Simulation summary

formula & symmetry & case & functional & remark & result & measured \\
\hline
TaV$_2$MoO$_6$ & R3 & +0.8% (0001) biaxial strain & PET-OMat-S (machine-learned potential) & doubtful: it relaxed to a cell whose proportions differ from the given one's by over 8% & energy relative to the unstrained cell 1.107 meV/atom; mean in-plane stress, positive in tension 1.865 GPa & - \\
delafossite CuGaO$_2$ & R-3m & sheared by +3.38% between the [1-100] and [0001] axes & PET-MAD-S 1.6 (machine-learned potential) & - & energy relative to the unstrained cell 1.346 meV/atom; shear stress 1.178 GPa & - \\
CdCuO$_2$ & I-42d & - & r²SCAN-L & - & net magnetic moment 0.25 μB per atom & - \\
W$_3$TaB$_4$ & Amm2 & +2% (100) biaxial strain & PET-MAD-S 1.6 (machine-learned potential) & - & volume 10.8 Å³ per atom & - \\
Ta$_5$CoSi$_2$ & P-4m2 & - & HSE06 & - & calculated band gap 0.00 eV & - \\
VSnS$_3$Se & P3m1 & - & PBEsol+SOC & doubtful: the run may have ended in a false, metastable or unconverged electronic or spin state & net magnetic moment 0.13 μB per atom & - \\
MnFeCo$_2$Ni$_4$ & Pmm2 & - & PET-OMat-S (machine-learned potential) & - & bulk modulus 176 GPa & - \\
Ba$_2$Cu$_2$CoO$_2$Se$_2$ & I4/mmm & - & r2SCAN & - & density of states within about 0.2 eV of the Fermi level 0.264 states/eV per atom; spin polarisation near the Fermi level -67.65 %; largest spin moment on one atom 2.469 μB & - \\
Pd$_3$Sb$_2$Sn$_3$ & R-3m & - & HSE06 & - & formation energy -0.16 eV per atom & - \\
Cu$_2$MnGeS$_4$ & I-42m & - & SevenNet-0 (machine-learned potential) & - & volume 19.3 Å³ per atom & - \\
YSc2AlN4 & C2/m & - & SCAN & - & hole mass (harmonic mean over directions) 0.418 m_e & - \\
Sc$_4$BiTe$_3$ & Pmmm & - & HSE06 & doubtful: it includes the strain energy of another functional's geometry & formation energy -1.15 eV per atom & - \\
Zr$_2$Ag$_2$In$_3$Sn & Fmmm & - & LDA & doubtful: it includes the strain energy of another functional's geometry & formation energy -0.32 eV per atom & - \\
ZrSnS$_2$Se$_2$ & P-3m1 & using the TiSnS$_2$Se$_2$ cell parameters & rev-vdW-DF2 & - & calculated smallest direct gap 0.787 eV & - \\
Fe$_3$Ru$_2$Pt$_4$Ni$_3$ & P2/m & - & PBEsol & not the ground state & net magnetic moment 0.99 μB per atom & - \\
MgZnInAl$_2$ & I4mm & - & r2SCAN & - & calculated band gap 0.00 eV & - \\
X2 phase Y$_2$SiO$_5$ & - & - & PBEsol & - & mean electron effective mass 0.54 electron masses & - \\
Ru$_5$Co$_2$Ni$_5$ & C2/m & - & HSE06 & - & net magnetic moment 1.00 μB per atom & - \\
chalcopyrite CuGaS$_2$ & - & uniaxial strain ∥ [110]: -1% & HSE06 & - & calculated smallest direct gap 2.227 eV; energy relative to the unstrained cell 0.689 meV/atom; uniaxial stress, positive in tension -0.948 GPa & unstrained CuGaS2 (chalcopyrite, I-42d): band gap 2.5 eV (298 K) \\
Co$_3$Ga & Pm-3m & -1% (001) biaxial strain & PBEsol & - & density 9.307 g/cm³; mean distance to the nearest neighbour 2.474 Å; shortest distance from Ga to its first shell of neighbours 2.474 Å; longest distance from Ga to its first shell of neighbours 2.508 Å; strain normal to the (001) plane 1.672 % & - \\
Pt$_4$Ag$_3$ & I4/mmm & - & PBEsol & - & formation energy 0.02 eV per atom & - \\
In$_2$SnTe & I-42d & - & PBEsol & - & shear modulus (Hill average) 15.54 GPa; Young's modulus (Hill average) 40.73 GPa; elastic constant C11 48.45 GPa; elastic constant C12 29.90 GPa; elastic constant C13 28.69 GPa; elastic constant C33 50.52 GPa & - \\
TaRu2Co & Pmm2 & - & HSE06 & - & formation energy -0.08 eV per atom & - \\
ScTi$_3$Co$_8$ & R3m & - & PBEsol & - & volume 12.0 Å³ per atom & - \\
Hf$_3$Zr$_3$CoSb$_2$ & P-62m & - & PBEsol & - & formation energy -0.62 eV per atom & - \\
C$_{14}$H$_{12}$O$_8$S$_4$ & P-1 & +1% (001) biaxial strain & rVV10 & - & hole mass (harmonic mean over directions) 2.167 m_e & - \\
CdSrSc$_4$O$_8$ & P-31m & - & PBEsol & - & calculated band gap 0.77 eV & - \\
C6H4S4 & P-1 & at 1 GPa & PET-OMat-S+D3(BJ) (machine-learned potential) & - & volume 13.0 Å³ per atom & C6H4S4 (P-1) at ambient pressure: volume 14.46 Å³/atom (100 K, diffraction) \\
C$_4$H$_4$As$_8$ & P2$_1$/c & - & LAK & - & calculated smallest direct gap 0.910 eV & - \\
Ba$_2$Au$_2$Te$_2$Se & C2/m & using the Ba$_2$Ag$_2$Te$_2$Se cell parameters & HSE06 & - & mean distance to the nearest neighbour 2.850 Å; mean distance from the Au site to its 4 nearest neighbours 2.924 Å & - \\
CoZr$_4$N$_5$ & I4/m & collinear AFM, moments changing sign from one (001) plane to the next & HISS & - & calculated band gap 0.00 eV & - \\
TaNbCN & C2 & - & SevenNet-l3i5 (machine-learned potential) & - & bulk modulus 292 GPa & - \\